DFT results

LiCo2Ge (Fm-3m); r2SCAN; E_form: -0.07 eV atom⁻¹
charge-neutral OV in 3C-SiC with one carbon atom each in the side and back positions at an applied strain of (+2, +2, −2)%; ΔSCF r2SCAN; zero-phonon line energy: 0.8522 eV
CuI with 10^19 lithium dopant atoms per cubic centimetre, synthesized at 150 °C with the anion share set to 0.85; HSE (33% exact exchange) defect energies in mass action (remark: an upper limit); log₁₀ of the concentration of compensating charges in cm⁻³: 12
Fe2AsS3 (Pm); r2SCAN; largest local moment: 1.00 μ_B; saturation magnetization: 0.00 T; spin polarization ratio at the Fermi energy (absolute value): 0.0 %; min(E_non-FM) − EFM: -6.2 meV per magnetic atom
GaBe4AsTe4 (R3m); HSE06; calculated direct band gap: 1.42 eV
ThCu2As2 (Pnma), (100) surface; r2SCAN+rVV10; specific surface energy: 1.34 J m⁻²
GaAlSe2 (P-3m1); HSE06+D3; V/N: 23.7 A^3/atom
RuBa2H6 (Fm-3m); r2SCAN+rVV10; net spin moment: 0.00 μ_B/atom
PtPdSb2(11-20) slab (P-3m1); learned potential, on a structure that it relaxed and DFT didn't; MLIP adsorption energy of C (MLIP-relaxed structure, no DFT relaxation): 4.10 eV; CH3 adsorption energy from a machine learning potential (structure relaxed with that potential, not DFT): 0.71 eV; MLIP-predicted ΔE_C* − ΔE_CH3* on a structure relaxed with the MLIP only: 3.38 eV
Si(111) with mixed Br/Cl/NC termination (1/3 ML each); HSE06; ionisation energy: 7.00 eV; electron affinity (EA): 5.88 eV
Pt5Si2 (I4/mcm), compare: mixture; LDA against the same mixture; LDA decomposition energy (compound minus competing-phase mixture): 32 meV atom⁻¹
FeY6Sb2 (Pmm2); r2SCAN+rVV10; V/N: 27.2 A^3/atom [experiment: FeY6Sb2 (P-62m): volume 26.85 Å³/atom (diffraction)]
Cs3BrCl2 (P4/mmm); r2SCAN+rVV10; V/N: 35.6 A^3/atom
TiAu2PdO6 (C2/m); rev-vdW-DF2; calculated band-gap energy: 0.29 eV
double perovskite YBa2SbO6; r2SCAN; net spin moment: 0.00 μ_B/atom
Ge, doped with 10^20.55 cm⁻³ Ga, grown at 900 °C; VASP (PBEsol); log10 p (cm^-3): 20.55; acceptor binding energy: 0.00790 eV